Simulation summary

the magnesium cadmium zinc oxide Mg3CdZn2O6 (Cm) (uniaxial strain ∥ [010]: +3%) was studied in DFT (PBEsol) (remark: doubtful: the differences between the cells may be largely numerical noise or rounding), where its reciprocal of the direction-averaged inverse hole effective mass equals 0.938 m_e.

Within PET-OMAD-S (machine-learned potential), NbMo2 intermetallic (P-3m1) is found to have a B_0 of 224 GPa.

Within SCAN, the bismuth iron aluminum oxide Bi2FeAlO6 (C2/m) (remark: doubtful) is found to have a magnetic moment per atom of 0.25 μB/atom.

the barium zirconium selenide BaZrSe3 (P6_3/mmc) was studied in PET-MAD-S 1.6 (machine-learned potential), where its volume per atom equals 28.9 Å³/atom.

Rb4PCl (P-6m2) was studied in revPBE, where its volume per atom equals 41.8 Å³/atom.

ordered Sn0.1Si0.4Ge0.5 (I-4) (uniaxial strain ∥ [001]: +0.5%) was studied in optB86b-vdW, where its CBM effective mass equals 0.26 m_e.

Within PBE0@PBE, Ge3SO6 (Cmcm) (at p = 4 GPa) is found to have a calculated energy band gap of 4.56 eV.

Within DFT (r2SCAN), Ga2Al3BN6 (P3m1) is found to have a reciprocal of the direction-averaged inverse hole effective mass of 0.776 m_e.

Within Stillinger-Weber (force field), Cd4HgS5 (P3m1) (-1.6% uniaxial strain along [0001]) is found to have a volume per atom of 24.7 Å³/atom.

Within DFT (PBE), Hg2SSe (P3m1) (-2.25% biaxial strain in the (0001) plane) is found to have a lowest zone-center optical phonon frequency (negative if imaginary) of 21.14 cm^-1.

Fe2OS (P-6m2) (at 10 GPa) was studied in optB88-vdW, where its magnetic moment per atom equals 0.68 μB/atom.

Within DFT (r2SCAN), CoPtPd intermetallic (P3m1) is found to have a DOS near E_F (about ±0.2 eV) of 0.884 states/eV per atom, an average electron speed at the Fermi level of 4.245 10⁵ m/s, a spin polarization around the Fermi energy of -66.05 % and a largest atomic spin magnetic moment of 2.152 Bohr magnetons.

Within PET-MAD-S 1.6 (machine-learned potential), WC-type NbN ((0001)-plane biaxial strain: +2%, cell clamped out of plane) (remark: without LO-TO splitting) is found to have an ω_max(Γ) of 495 cm^-1.

Within DFT (PBE), Hf3Cr2Ga6 intermetallic (Pmmn) is found to have a magnetic moment per atom of 0.00 μB/atom.

Within PBE+D3(BJ), the nickel oxide NiO2 (I4/m) is found to have a volume per atom of 10.7 Å³/atom.

Within DFT (PBEsol), the strontium calcium tantalum oxide SrCaTa2O6 (I-42m) ((110)-plane biaxial strain: +3%, cell clamped out of plane) (remark: doubtful) is found to have a total energy per atom referenced to zero strain of 31.89 meV atom⁻¹.

Ti4CN3 (Pmmm) (at p = 12 GPa) was studied in DFT (r2SCAN), where its DOS near E_F (about ±0.4 eV) equals 0.343 states/eV per atom.

Sn2BiTaO6 (Pmm2) (on the lattice of Pb2BiTaO6) was studied in HSE06@PBE, where its calculated energy band gap equals 2.58 eV.

Within MS2, Hf2P3I3 (Pm) is found to have a DOS near E_F (about ±0.2 eV) of 0.174 states/eV per atom.

When Fe (Im-3m) is measured, the volume is 11.73 Å³/atom (diffraction). Within PET-OMAD-S (machine-learned potential), ε-Fe is found to have a volume per atom of 9.8 Å³/atom.

the indium gallium aluminum arsenide In2GaAlAs4 (Pm) was studied in DFT (PBE), where its shortest center-to-vertex distance in the Ga coordination polyhedron equals 2.503 Å and its maximum first-shell Ga–neighbour separation r_max equals 2.557 Å.

CoAg2Cu (Pmm2) (at 9 GPa) was studied in DFT (PBEsol), where its maximum first-shell Co–neighbour separation r_max equals 2.731 Å and its relative volume variation equals -5.271 %.

Fe4RhCo3 intermetallic (P4/mmm) was studied in optB86b-vdW (remark: doubtful: it includes the strain energy of another functional's geometry), where its ΔE_f equals 0.00 eV/atom.

Within MS2, the silver gold sulfide AgAuS (Cmcm) (remark: doubtful: it relaxed to a cell whose proportions differ from the given one's by over 8%) is found to have a CBM effective mass of 0.16 m_e.

the lead germanide PbGe3 (P-4m2) was studied in DFT (PBEsol), where its lowest zone-center optical phonon frequency (negative if imaginary) equals 40.47 cm^-1.

Within SCAN, Ce (Cmcm) is found to have a DOS near E_F (about ±0.4 eV) of 2.402 states/eV per atom.

Within DFT (r2SCAN), Ag2NiSn intermetallic (Pm) (biaxial ε_∥ = +0.75%, (001) plane) is found to have a DOS near E_F (about ±0.2 eV) of 0.404 states/eV per atom, a total energy per atom referenced to zero strain of 0.653 meV atom⁻¹ and an average in-plane stress (tensile positive) of 0.809 GPa.

Within DFT (PBE), the hafnium zirconium titanium oxide HfZrTi2O8 (I-4) (biaxial ε_∥ = +0.5%, (001) plane) is found to have a volume per atom of 11.0 Å³/atom.

Experiment gives FeSb2 (Pnnm) a volume of 20.32 Å³/atom (diffraction). FeSb2 (Pnnm) was studied in vdW-DF, where its volume per atom equals 22.0 Å³/atom.

the scandium titanium oxide Sc2Ti2O7 (C2/m) (+1.5% uniaxial deformation along [100], cell otherwise fixed) was studied in DFT (r2SCAN), where its calculated energy band gap equals 4.17 eV.

the hafnium tantalum niobium nitride HfTa2NbN4 (P-6m2) (biaxial ε_∥ = +3.6%, (0001) plane) was studied in PET-OMat-S (machine-learned potential), where its volume per atom equals 11.5 Å³/atom.

InTe (Fm-3m) (-3% uniaxial strain along [001]) was studied in DFT (r2SCAN), where its DOS near E_F (about ±0.2 eV) equals 0.460 states/eV per atom, its average electron speed at the Fermi level equals 9.307 10⁵ m/s and its tension-positive uniaxial stress equals -2.440 GPa.